Simulation summary

Crystal & Space group & System & Theory & Remark & Calculated band gap [eV] & observed \\
\hline
monoclinic Mg3Cd3SeSTe4 & No. 8 & - & r2SCAN meta-GGA & - & 1.66 & - \\
Sc$_{4}$RhPd$_{3}$ intermetallic & P4/mmm, no. 123 & (1 1 0) facet, film thickness 6.8 Å & HSE06 hybrid DFT & - & 0.00 & - \\
GaAlAsSb & Pmm2, no. 25 & (1 0 0) facet, film thickness 14.6 Å & HSE06 hybrid DFT & - & 1.04 & - \\
W3Mo & I4/mmm & (100) surface, 4.5 Å film & GGA-PBEsol & - & 0.00 & - \\
ScTiO (scandium titanium oxide) & P4/nmm, no. 129 & (1 1 0) facet, film thickness 8.9 Å & MS0 & - & 0.00 & - \\
AuAgSn$_{2}$ intermetallic & P2$_{1}$/m, no. 11 & - & r2SCAN meta-GGA & doubtful: it relaxed to a cell whose proportions differ from the given one's by over 8% & 0.00 & - \\
MgIn$_{2}$As$_{2}$ (magnesium indium arsenide) & P6$_{3}$/mmc, no. 194 & - & HSE06 hybrid DFT & - & 0.00 & - \\
NaICl2 & P63/mmc & (10-10) surface, 15.2 Å film & HSE06 hybrid DFT & - & 2.53 & - \\
Cd$_{6}$Te$_{4}$SSe & Cm, no. 8 & - & HSE06@PBE & - & 1.23 & - \\
CsCu$_{2}$Cl$_{2}$I & P2$_{1}$/m, no. 11 & (1 0 0) facet, film thickness 21.2 Å & r2SCAN meta-GGA & - & 2.48 & - \\
Cu$_{2}$GeSSe$_{2}$ & Cmc2$_{1}$, no. 36 & - & r2SCAN meta-GGA & - & 0.31 & - \\
Rh$_{2}$In$_{2}$Sn intermetallic & P$\bar{3}$m1, no. 164 & (10$\bar{1}$0) facet, film thickness 11.5 Å & HISS+SOC & - & 0.00 & - \\
ZrO$_{2}$ (zirconia) & Pnma, no. 62 & - & r2SCAN meta-GGA & - & 4.60 & ZrO2 (P21/c): band gap = 5.5 eV \\
WIr$_{8}$ intermetallic & I4/mmm, no. 139 & (0 0 1) facet, film thickness 7.7 Å & HSE06 hybrid DFT & - & 0.00 & - \\
MgCuInTe3 & Cm & - & DFT-LDA & - & 0.36 & - \\
Cu$_{2}$HgSiSeSTe$_{2}$ & Cm, no. 8 & - & AM05 & doubtful: the gap is so narrow that the bands may be crossed or inverted & 0.14 & - \\